Computed values

Calculations on Ba₂Cu₃O₄Cl₂ (space group I4/mmm, No. 139) with HSE06+D3 yield a ΘD of 304 K.
Experimentally, LuNiC2 (monoclinic CDW superstructure, Cm) has a Debye temperature of 500 K (single crystal, calorimetric, low temperature specific heat). With r2SCAN0, we obtain for LuNiC2 (space group Amm2) a ΘD of 523 K.
Measurements on ZnGeAs2 (I-42d) find a Debye temperature of 263 K (from elastic constants). With HSE06+D3, we obtain for chalcopyrite ZnGeAs₂ a ΘD of 340 K.
In the lab, Au (Fm-3m) shows a Debye temperature of 170 K (approximate). Calculations on face-centered cubic Au with HSE06+D3 yield a ΘD of 170 K.
Experimentally, Ca3Al2Si3O12 (Ia-3d) has a Debye temperature of 824 K (grossular garnet, 300 K). Calculations on grossular (Ca₃Al₂Si₃O₁₂) with PBE0 yield a ΘD of 825 K.
In experiments on CdCr2Se4 (Fd-3m), the Debye temperature is 237 K (polycrystal, calorimetric, low-temperature heat capacity). With B3LYP, we obtain for spinel CdCr₂Se₄ a ΘD of 273 K.
Experiment gives FeS2 (Pa-3) a Debye temperature of 645 K (from Debye-type fit to thermal expansion). Calculations on iron pyrite (FeS₂) with HSE06+D3 yield a ΘD of 759 K.
Measurements on GaP (F-43m) find a Debye temperature of 446 K (sphalerite). With HSEsol, we obtain for zinc-blende GaP (space group F4̄3m, No. 216) a ΘD of 455 K.
As measured, Sm (R-3m) has a Debye temperature of 147 K (calorimetric). Calculations on α-Sm with HSE06 (remark: perhaps far from converged in the k-mesh) yield a ΘD of 184 K.
In experiments on CdO (Fm-3m), the Debye temperature is 415 K (cubic). With r2SCANh, we obtain for rock-salt CdO a ΘD of 370 K.
As measured, RbC8 (Fddd) has a Debye temperature of 361.9 K (calorimetric, low-temperature calorimetry). Calculations on stage-1 RbC₈ with B3LYP yield a ΘD of 732 K.
Experimentally, CdGeAs2 (I-42d) has a Debye temperature of 257 K (chalcopyrite, 4.2 K, from elastic constants). Calculations on chalcopyrite CdGeAs₂ with PBE0 yield a ΘD of 277 K.